| formula | space group | case | theory | remark | result | expt. |
|---|---|---|---|---|---|---|
| SrWO2N | Pmma | - | r2SCAN, for the best-conducting or the mean polarisation | - | lowest plasmon resonance energy (max-conductivity or avg. polarization) 2.28 eV | - |
| Cu1 O1 S1 Sc1 | P4/nmm, tetragonal | - | r2SCAN meta-GGA | - | cell volume per atom 13.6 Å³/atom | - |
| Au1 Zn5 | P-62m, hexagonal | - | DFT (PBEsol) | - | room-temperature resistivity 6.4 micro-ohm cm | - |
| Cu2 K2 S4 Zr1 | C2/m, monoclinic | - | r2SCAN+rVV10 | - | cell volume per atom 20.4 Å³/atom | - |
| Ca1 Rb1 Sb1 | P4/nmm, tetragonal | - | r2SCAN meta-GGA | - | high-frequency dielectric constant ε∞ (r2SCAN) 5.41 | - |
| Br8 Lu3 | P-3m1, trigonal | - | r2SCAN+rVV10 | - | highest magnetic moment on any atom 0.13 μB; saturation magnetisation μ_0M_s 0.03 T; spin polarization ratio at the Fermi energy (absolute value) 68 %; min(E_non-FM) − EFM 8 meV per magnetic atom | - |
| Cu1 Lu1 S2 | R3m, rhombohedral | - | r2SCAN meta-GGA | without LO-TO splitting | maximum zone-center phonon frequency (no LO-TO splitting) 358 cm⁻¹ | - |
| Cr2 Li1 O6 Sb1 | R3, rhombohedral | - | r2SCAN+U | - | minimum VB1–VB2 splitting over states near the VBM 0.04 eV; mh* along the lightest direction 4.49 m₀; highest hole effective mass in any crystal direction 10.79 m₀; VB1–VB2 splitting at the VBM 0.21 eV | - |
| Cs1 Mo4 S8 | P-1, triclinic | - | r2SCAN+rVV10 | - | formation energy per atom -0.99 eV/atom | - |
| Cr1 K1 Te1 | P4/nmm, tetragonal | - | r2SCANh | - | Eg (r2SCANh) 1.10 eV; difference between the direct and fundamental band gaps (r2SCANh) 0.00 eV | - |
| Cd7 In2 Te10 | C2, monoclinic | - | r2SCAN+rVV10 | - | formation energy per atom -0.49 eV/atom | - |
| K5AuAs2 | P63/mmc | - | r2SCAN+rVV10 with independent particles and HSE06's gap, where absorption reaches 1 per μm | 0.52 eV above the gap | photon energy at α = 1 × 10⁴ cm⁻¹ 1.58 eV | - |
| H2 La1 Si2 Y1 | Amm2, orthorhombic | - | r2SCAN meta-GGA | - | D_calc 4.76 g cm⁻³; E_compound − E_competing phases 10 meV per atom; cohesion energy 4.46 eV/atom; D(EF) 0.14 per eV per atom | - |
| Ge1 Li1 Sb1 Te3 | P3m1, trigonal | gap: own, wavelength: 589, thickness: 500 | r2SCAN+rVV10 with independent particles and r2SCAN+rVV10's gap, at long wavelengths | - | independent-particle refractive index in the long-wavelength limit 5.24; zero-frequency birefringence at the independent-particle level 0.516 | - |
| B3 Dy3 K2 O10 | Cm, monoclinic | - | DFT (PBEsol) | 4f levels left out | computed minimum direct band gap 3.47 eV | - |
| Heusler Ru2VGa | - | - | DFT (PBEsol) | - | phonon-limited TCR at 300 K 0.38 % per K | - |
| As1 C1 V3 | Cmcm, orthorhombic | - | r2SCAN meta-GGA | - | flat-surface absorptance averaged over the solar spectrum 41 %; Q_LSP (−ε′/ε″) at 450 nm 0.09; reflectivity R(λ = 450 nm) 49 %; ΔR between polarizations at 450 nm 6 points | - |
| Au1 F6 Rb3 Si1 | P4/mbm, tetragonal | - | r2SCAN meta-GGA | - | cell volume per atom 20.8 Å³/atom | - |
| F3 K1 | I4/mcm, tetragonal | - | vdW-DF3-opt2 | - | D_calc 2.56 g cm⁻³; E_compound − E_competing phases 13 meV per atom | - |
| Br3 Cu2 Ga3 Se4 | Pm, monoclinic | - | r2SCAN+D4 | - | D_calc 4.46 g cm⁻³; E_compound − E_competing phases 34 meV per atom | - |
| Bi7 Sr1 Te2 | R-3m, rhombohedral | - | r2SCAN meta-GGA | - | net magnetic moment μ 0.04 Bohr magnetons per atom | - |
| Cl1 O3 Sc1 Sr2 | I4mm, tetragonal | - | r2SCAN meta-GGA | - | computed energy gap 4.51 eV | - |
| Ba3 Cl1 In1 S4 | I4/mcm, tetragonal | - | r2SCAN+rVV10 | - | cell volume per atom 27.9 Å³/atom | volume 27.93 Å³/atom (296 K, diffraction) |
| Na1 O2 Rh1 | P6_3/mmc, hexagonal | - | r2SCAN meta-GGA | - | formation energy per atom -1.33 eV/atom | - |
| Ag1 As1 F6 | R-3, rhombohedral | no spin | r2SCAN meta-GGA | - | bulk modulus K 17 GPa | - |
| LaPt2Al2 | I4/mmm | - | r2SCAN meta-GGA | - | cell volume per atom 19.7 Å³/atom | - |
| B2 Na2 O6 Zr1 | R-3, rhombohedral | - | r2SCAN meta-GGA | - | D_calc 3.43 g cm⁻³; E_compound − E_competing phases -10 meV per atom; cohesion energy 6.19 eV/atom | - |
| Hg1 I4 | P-4m2, tetragonal | - | r2SCAN meta-GGA | - | net magnetic moment μ 0.00 Bohr magnetons per atom | - |
| LiCa3AsO6 | R-3c | element: Ca | a learned potential, harmonic, on a structure that the potential relaxed and DFT didn't | - | lowest zone-center optical phonon frequency (MLIP, imaginary shown as negative) 171 cm⁻¹; highest Γ-point phonon frequency without LO-TO splitting (machine-learning potential) 726 cm⁻¹; minimum phonon frequency over cell-doubling q-points with a machine-learned interatomic potential (negative values denote imaginary frequencies) 110 cm⁻¹; imaginary soft-mode frequency from an ML potential (most negative value, 0 if none) 0 cm⁻¹; maximum phonon frequency (machine-learning potential) 756 cm⁻¹; average phonon frequency from a machine-learning interatomic potential 368 cm⁻¹ | - |
| Mg2InN | P63/mmc | - | r2SCAN meta-GGA | - | e-ph-limited resistivity at 300 K, minimised over current direction 29.70 micro-ohm cm; ρ_max/ρ_min over crystal directions 7.16; electrical resistivity due to phonon scattering at 77 K, calculated with Ziman's formula and the r2SCAN functional 9.09 micro-ohm cm; temperature coefficient of resistivity (TCR) due to electron-phonon scattering at 300 K, calculated with r2SCAN 0.348 % per K; electron transport lifetime τtr at 300 K (Drude model, r2SCAN) 4.9 fs; ħω_p (r²SCAN) 4.88 eV | - |
| F5 Hf1 K1 | Cmce, orthorhombic | - | r2SCAN meta-GGA | - | εs 12.2 | - |
| Fe1 P2 W1 | P6_3/mmc, hexagonal | no spin | r2SCAN meta-GGA | - | cell volume per atom 13.1 Å³/atom | - |